Computed values

Calculations on Bi on the Ge site (site 2 of 2) in GeSi$_4$ (Cm, monoclinic) (1-in-6 replacement) with MACE-MPA-0 (machine-learned potential) yield a substitution energy of 1.2 eV.
With PBE+D3(BJ), we obtain for a neutral vacancy on the Sb sublattice in BiSbN$_2$F$_2$ (C2/c, monoclinic) (24-atom host supercell) an average outward breathing displacement of the defect's nearest neighbours of 0.345 Å and a maximum host-atom displacement of 0.846 Å.
Calculations on the (001) NaCl-type lanthanum monosulphide surface (14.5 Å thick) with DFT-PBEsol yield a surface energy σ of 0.6 J/m².
Calculations on the (001) face of low cristobalite (silicon dioxide) (7.0 Å thick) with DFT (LDA) yield a calculated minimum direct band gap of 4.343 eV. Experiment gives bulk SiO2 (P42/mnm) an optical gap of 8.75 eV (single crystal, 290 K, optical absorption threshold).
With DFT-r2SCAN, we obtain for PtBaSb$_3$ (Fmm2, orthorhombic) a N(E) within ~0.4 eV of E$_F$ of 0.460 states/eV per atom.
With DFT-PBE, we obtain for a 2D sheet of Ge$_2$NI (Pmn2$_1$, orthorhombic) (layer count 1) an EA of 4.1 eV.
Calculations on the (11-20) Mg$_3$HgS$_2$Se$_2$ surface (P3m1, trigonal) (6.2 Å thick) with DFT-PBEsol yield a surface energy σ of 0.5 J/m².
Calculations on a 2D sheet of GaSbTe$_3$ with DFT (LDA) (remark: doubtful) yield a work function of 5.0 eV.
With HSE03, we obtain for a 2D sheet of Al$_2$SeS (R3m, rhombohedral) (layer count 1) an EA of 3.8 eV.
Calculations on the (100) gallium bismide surface (P4/nmm, tetragonal) (11.7 Å thick) with DFT-PBEsol yield a N(E) within ~0.2 eV of E$_F$ of 0.448 states/eV per atom.
Calculations on VScZr$_5$Te$_2$ (Amm2, orthorhombic) with DFT (LDA) yield a N(E) within ~0.4 eV of E$_F$ of 0.786 states/eV per atom and an energy relative to the composition-weighted average of Zr$_6$VTe$_2$ and Sc$_6$VTe$_2$ in their P-62m forms of 12.57 meV/atom.
Calculations on Al$_2$W$_3$Ti$_3$C$_4$ (P-3m1, trigonal) with PET-OMat-S (machine-learned potential) yield a heat of formation of -0.4 eV atom⁻¹.
Calculations on S on the I site in Ba$_2$CsPI$_2$ (P-6m2, hexagonal) (1-in-8 replacement) with DFT-r2SCAN yield a unit-cell edge length a of 4.717 Å, a c lattice constant of 13.58 Å, a ⟨d⟩ from the doped site to its 6 NNs of 3.391 Å and an atomic volume change ΔΩ/Ω$_0$ of -2.052 %.
Calculations on a neutral vacancy on the Au sublattice (site 1 of 2) in ε-InAu$_3$ (supercell size: 32 atoms, chemical potential limit: Au-rich) with DFT (LDA) (remark: doubtful: it includes the strain energy of another functional's geometry) yield a defect formation energy of 0.8 eV.
Calculations on Ga$_3$InAl$_2$N$_6$ (P31m, trigonal) with PET-MAD-S 1.6 (machine-learned potential) yield a VRH shear modulus G of 106.4 GPa, a Young's modulus E in the Hill approximation of 268.2 GPa, an elastic stiffness c11 of 342.8 GPa, an elastic stiffness c12 of 124.7 GPa, an elastic stiffness c13 of 96.55 GPa and an elastic stiffness c33 of 355.2 GPa.
With PBE+D3, we obtain for neutral antisite C on the Si sublattice in SnSi$_2$C$_3$ (Imm2, orthorhombic) (30-atom host supercell, chemical potentials taken from the elemental phases) (remark: doubtful: it includes the strain energy of another functional's geometry) a defect formation energy of 3.8 eV.